Simulation summary

| Formula | Symmetry | Case | Functional | Remark | Result | experiment |
|---|---|---|---|---|---|---|
| TiSiC2 | P3m1 | neutral titanium vacancy defect (VTi) (site 3 of 4), 48-atom cell, chemical potentials of the pure elements | PBE | - | defect formation energy 7.18 eV | - |
| Sn6S3SeTe2 | P-1 | neutral antisite selenium on the sulfur sublattice (SeS) (site 2 of 2), 24-atom cell, chemical potentials of the pure elements | LDA | - | defect formation energy 0.24 eV | - |
| Ge2PbC3 | P3m1 | tin-for-germanium substitution (SnGe) (site 2 of 2), 1 out of 8 | vdW-DF-cx | - | DOS near EF (about ±0.4 eV) 0.144 states/eV per atom | - |
| InAl3Ga2N6 | Pm | - | TPSS | - | atomic volume 11.7 Å^3/atom | - |
| ordered Zn0.5Hg0.5Se0.5Te0.5 | R3m | (11-20) facet, t_film = 8.8 Å | PBE | - | E_vac − E_VBM 5.30 eV | - |
| wurtzite InSb | P63mc | - | PBE | - | atomic volume 36.5 Å^3/atom | InSb (F-43m): volume 33.85 Å³/atom (diffraction) |
| ordered GaSe0.5S0.5 | Cm | ultrathin sheet, 1L | r2SCAN+D3(BJ) | - | cleavage energy 0.24 J/m² | - |
| Ga3Al3As5P | Cm | - | SevenNet-l3i5 (machine-learned potential) | - | bulk modulus B 65 GPa | - |
| alpha-SnO | P4/nmm | sheet, 1 layer | PBEsol | - | E_vac − E_VBM 5.46 eV | SnO (P4/nmm): ionisation energy 4.65 eV (film, p-type, measured in air, photoelectron spectroscopy in air) |
| Bi2InSbTe3Se3 | Cm | ultrathin sheet, 1L | r2SCAN+rVV10 | doubtful | EA 4.63 eV | - |
| TiIrO4 | I-4m2 | neutral titanium vacancy defect (VTi), 30-atom cell, chemical potentials of the pure elements | PBE | - | defect formation energy 8.34 eV | - |
| AlScO3 | R32 | - | SCAN | doubtful: it includes the strain energy of another functional's geometry | formation energy from the elements -3.58 eV per atom | - |
| NaI | Fm-3m | - | PBEsol | - | lattice parameter along the a axis 6.405 Å; density ρ 3.789 g/cm^3; mean NN distance 3.202 Å; min. internuclear distance 3.202 Å | a = 6.47 Å (fcc, 298 K), density 3.667 g/cm³ |
| ordered Ge0.2Si0.8 | R3m | neutral germanium vacancy defect (VGe) (site 1 of 2), 30-atom simulation cell, Si-rich chemical potentials | PBE | doubtful: it includes the strain energy of another functional's geometry | defect formation energy 3.22 eV | - |
| Cs2CdClF3 | Immm | - | PBE | doubtful: the cell and its end members may not have kept one structure | mixing enthalpy with respect to I4/mmm Cs2CdCl4 and I4/mmm Cs2CdF4 71.50 meV per atom | - |
| NbMoSe2Te2 | P3m1 | Fe substituting for Mo, 1 in 4 | r2SCAN | doubtful: it includes the strain energy of another functional's geometry | substitution energy 1.95 eV | - |
| KScSTe | R3m | (11-20) facet, t_film = 8.1 Å | PBE | - | E_vac − E_VBM 4.43 eV | - |
| ordered Zr0.25Ti0.75Si | Pm | neutral antisite zirconium on the titanium sublattice (ZrTi) (site 2 of 3), 32-atom cell, chemical potentials of the pure elements | PET-MAD-S 1.6 (machine-learned potential) | - | defect formation energy -0.14 eV | - |
| HgP4 | P21/c | (010) facet, t_film = 15.6 Å | optB86b-vdW | - | EA 4.59 eV | - |
| Hg2ZnSTe2 | Imm2 | - | Stillinger-Weber (force field) | - | Hill shear modulus 16.78 GPa; Hill-averaged Young's modulus 45.70 GPa; Poisson's ratio (Hill) 0.362; speed of sound (longitudinal, polycrystalline) 3.256 km/s; polycrystalline transverse sound velocity 1.516 km/s; Debye temperature from elastic constants 166.2 K | - |
| ordered CdTe0.25Se0.5S0.25 | P-42m | - | HSE06 | - | calculated electronic band gap 1.50 eV | - |
| FePtNi | P3m1 | - | LDA | doubtful: it includes the strain energy of another functional's geometry | formation energy from the elements 0.03 eV per atom | - |
| Cr2AlAs | P21 | (100) facet, t_film = 4.7 Å | PBE | - | total magnetic moment per atom 0.00 μB per atom | - |
| GeSi5 | Imm2 | (100) facet, 7.8 Å slab, dangling bonds saturated with H | PBE | - | E_vac − E_VBM 4.73 eV | - |
| MgCd4ZnSe5S | Pm | - | MACE-MPA-0 (machine-learned potential) | - | formation energy from the elements -0.74 eV per atom | - |
| Si4C | I-4m2 | (100) surface, 3.5 Å film | PBEsol | - | mean NN distance 2.028 Å; slab thickness between the outermost nuclei 5.137 Å; min. internuclear distance 1.823 Å | - |
| ordered Al0.75Ga0.25As | P3m1 | - | PBEsol | - | atomic volume 22.8 Å^3/atom | - |
| SnO2 | P3121 | (0001) facet, t_film = 12.5 Å | PBEsol | - | E_vac − E_VBM 7.30 eV | SnO2 (P42/mnm): ionisation energy 7.9 eV (valence band maximum relative to vacuum) |
| ordered InGa0.5Al0.5O3 | P-6m2 | neutral lithium interstitial defect (Li_{i}), 30-atom cell, chemical potentials of the pure elements | PET-OMAD-S (machine-learned potential) | - | defect formation energy -0.09 eV | - |
| WC-type TaN | - | (11-20) facet, t_film = 8.9 Å | r2SCAN | - | DOS near EF (about ±0.2 eV) 0.479 states/eV per atom | - |
| Hf3SSe5 | Cm | ultrathin sheet, 1L | PBE+D3(BJ) | - | calculated electronic band gap 0.57 eV | - |
| ordered Ga0.5Al0.5N | - | (100)-cut slab, approximately 10 Å in thickness, {11-20}-oriented in the parent hexagonal frame, indium in place of the outermost aluminum | PBEsol | - | EA 3.96 eV | - |